r²SCANh gives CsCl-type cesium iodide (Pm-3m, no. 221) (remark: of the electrons alone, at long wavelengths) a refractive index of 1.74 and a birefringence magnitude of 0.000. When it is measured, the refractive index is 1.7 (at 2500 nm).
PBE+U predicts that Fe2GeO4 (iron orthogermanate) (Fd-3m, no. 227) has a V/N of 11.1 Å³/atom. As measured, it has a volume of 10.63 Å³/atom (diffraction).
r²SCAN+D3 predicts that zircon-type thulium orthophosphate (remark: the highest of several in any direction) has a longitudinal optical phonon frequency at the Γ point of 1201 cm⁻¹.
r2SCAN meta-GGA gives NaLuS2 (R-3m) a V/N of 21.6 Å³/atom. In experiments on it, the volume is 21.49 Å³/atom (293 K, diffraction).